Calculated properties

compound, space group, case, method, theoretical smallest direct gap [eV], measured
Al1 Ga3 Li4 O8, P1, "+2.4% biaxial strain in (001), no Poisson relaxation", DFT (r2SCAN), 4.221, -
Mo4SSe7, P3m1, -0.8% biaxial strain in the (0001) plane, HSE06@PBE, 1.690, -
Li2 Nb1 O6 Ta1, R3, "uniaxially strained by +1.6% along [0001], zero transverse strain", DFT (PBE), 3.529, -
LiNbO3, P4mm, -, DFT (PBE), 2.657, LiNbO3 (R3c): smallest direct gap = 4.12 eV (optical absorption)
bismuth trisulfide (Bi2S3), Pnma, "uniaxially strained by +2% along [010], zero transverse strain", hybrid DFT (HSE06), 1.852, Bi2S3 (Pnma): smallest direct gap = 1.7 eV (electrodeposited film)
Ba3 Hf1 O9 Pb2, Amm2, in the Ba3HfTi2O9 lattice, DFT (PBEsol), 1.206, -
4H-carborundum, -, under an applied pressure of 9 GPa, TPSS, 3.474, "SiC (cubic, F-43m) at ambient pressure: smallest direct gap = 6.0 eV (300 K)"
Ba2 O6 Sb1 V1, Amm2, -, DFT (r2SCAN), 3.228, -
O10 Sb1 Ta3, Pmm2, -, HSE06@PBE, 3.473, -
Mg2 S1 Se1, P-4m2, "+2% biaxial strain in (001), no Poisson relaxation", hybrid DFT (HSE06), 3.703, -
indium trifluoride (InF3), Pm-3m, -1.2% equibiaxial strain in (001), GW (G0W0 from PBE), 8.328, unstrained InF3 (R-3c): band gap = 8.2 eV
In2 S1 Se1, P21/m, -, HSE06@PBE, 1.829, -
Cd3 S3 Se2 Zn2, R3m, -1.5% [1-100] uniaxial strain, mBJ, 2.582, -
gallia (Ga2O3), Pbcn, -, HSE06@PBE, 4.277, "Ga2O3 (β, C2/m): smallest direct gap = 4.9 eV (ARPES)"
PbCd4Se5, Imm2, -0.75% biaxial strain in the (010) plane, HSE06@PBE, 1.991, -
Al2 O6 Pb1 Ti1, P4/mmm, -, AM05, 1.004, -